| crystal | space group | case | experiment | method | remark | result |
|---|---|---|---|---|---|---|
| InAlPdBa | R3m | - | - | GGA-PBEsol | - | atomic volume 26.3 Å^3/atom |
| titanium(II) sulfide | P-6m2 | - | TiS (R-3m): volume = 14.86 Å³/atom (diffraction) | r²SCAN | - | atomic volume 14.8 Å^3/atom |
| GaSiP | R3m | - | - | WC | - | theoretical smallest direct gap 1.263 eV |
| AlCdRhIr | F-43m | - | - | GGA-PBEsol | - | electronic density of states near the Fermi level (within about 0.2 eV) 0.315 states/eV per atom; average Fermi velocity 7.406 10⁵ m/s; Voigt–Reuss–Hill shear modulus 74.34 GPa; polycrystalline Young's modulus (Hill) 199.0 GPa; second-order elastic constant C11 283.3 GPa; second-order elastic constant C12 165.7 GPa |
| Ga2BNP2 | Cm | - | - | r²SCAN | - | atomic volume 14.2 Å^3/atom |
| Mg3GeTe4 | I-42m | - | - | r²SCAN | - | min. optical phonon freq. at Γ (imag. as negative) 44.36 cm^-1; average high-frequency dielectric constant 6.499; n_∞ (orientational average) 2.549 |
| NiMoTi4 | P4/mmm | - | - | r2SCAN+rVV10 | - | atomic volume 15.2 Å^3/atom |
| Fe7Mn | Fm-3m | - | - | r2SCAN+rVV10 | - | net magnetic moment μ 2.92 Bohr magnetons per atom |
| eta-Sn4Au | Ccce | under biaxial strain of -0.8% in the (010) plane | - | SevenNet-l3i5 (machine-learned potential) | - | min. optical phonon freq. at Γ (imag. as negative) 21.50 cm^-1 |
| InGaSb2 | Cm | - | - | r²SCAN | - | formation enthalpy -0.21 eV/atom |
| NaScTe2 | P-421m | - | - | GGA-PBEsol | doubtful | average high-frequency dielectric constant 12.45; n_∞ (orientational average) 3.528 |
| NbTaTi2C4 | P2/m | - | - | r²SCAN | - | λ_ep 0.566; 300 K electron mean free path 5.727 nm |
| InRb3H6 | Fm-3m | - | - | DSH | - | theoretical band gap 4.39 eV |
| SrCuO6I | P312 | +0.75% uniaxial strain along [1-100] | - | HISS | - | maximum local spin moment 1.152 μ_B; total energy per atom referenced to zero strain 0.403 meV atom⁻¹; axial stress under uniaxial loading (tensile positive) 1.279 GPa |
| Sr3BaCl4Br4 | I4mm | - | - | r²SCAN | - | formation enthalpy -2.71 eV/atom |
| Ag2HgSnS4 | I-42m | - | Ag2HgSnS4 (orthorhombic): density = 5.774 g/cm³ (calculated from lattice parameters, X-ray) | r²SCAN | - | unit-cell parameter a 5.755 angstrom; unit-cell parameter c 11.94 angstrom; mass per unit volume 5.568 g cm⁻³; average nearest-neighbour interatomic distance 2.475 angstrom; shortest bond length from Ag to its first coordination sphere 2.545 angstrom; maximum first-shell Ag–neighbour separation r_max 2.545 angstrom |
| Pb5SnS2Te4 | Cm | - | - | r²SCAN | doubtful | electron band mass 0.22 m₀ |
| Zn2Mg2S3Se | Pm | uniaxial [010] strain of +0.8% | - | r2SCAN0 | - | theoretical smallest direct gap 4.432 eV |
| C54 Al2Ru | - | uniaxial [010] strain of +1.5%, laterally clamped | - | r²SCAN | without LO-TO splitting | highest optical phonon frequency at Γ 473 cm^-1 |
| YNa3P2O8 | C2/m | - | - | HSE06+BSE | - | binding energy of the lowest zero-momentum exciton 0.919 eV; n at 589 nm including e–h interaction 1.687 |
| Mg3Sr2O5 | Immm | uniaxial [001] strain of +0.8% | - | HSE | - | theoretical band gap 3.32 eV |
| AlInCdSe3Te | P1 | - | - | evGW0@r2SCAN | - | theoretical smallest direct gap 2.481 eV |
| Al4In3P7 | R3m | uniaxial [1-100] strain of +1.2% | - | GGA-PBEsol | - | min. optical phonon freq. at Γ (imag. as negative) 36.53 cm^-1; average high-frequency dielectric constant 9.335; n_∞ (orientational average) 3.055 |
| wurtzite ZnS | P63mc | -1% biaxial strain in the (10-10) plane | unstrained ZnS (P63mc): volume = 19.81 Å³/atom (diffraction) | r²SCAN | - | atomic volume 19.3 Å^3/atom |
| Cs2KRbSe2 | P-4m2 | - | - | r²SCAN | - | mass per unit volume 3.307 g cm⁻³; average nearest-neighbour interatomic distance 3.542 angstrom; unit-cell parameter a 5.796 angstrom; unit-cell parameter c 8.195 angstrom; average Se-site bond length (8 nearest neighbors) 3.549 angstrom |
| Au2Sc2C | R-3m | - | - | LDA | - | electronic density of states near the Fermi level (within about 0.2 eV) 0.257 states/eV per atom |
| GaCu2Rh | P4/mmm | - | - | SCAN | - | electronic density of states near the Fermi level (within about 0.2 eV) 0.212 states/eV per atom; average Fermi velocity 7.086 10⁵ m/s |
| AlNi4ZnP | P4/mmm | - | - | GGA-PBEsol | - | formation enthalpy -0.47 eV/atom |
| HfSc2ZnO6 | R-3 | - | - | r²SCAN | - | theoretical smallest direct gap 4.886 eV |
| HfMg2S3O | Cm | - | - | GGA-PBEsol | - | theoretical band gap 2.26 eV |
| NdCsS2 | P63/mmc | at 3 GPa | - | LDA+U | - | net magnetic moment μ 0.75 Bohr magnetons per atom |
| BiSbTe3 | P2/m | at 1 GPa | - | r2SCAN+D3(BJ) | - | maximum first-shell Te–neighbour separation r_max 3.209 angstrom; ΔV/V -3.043 % |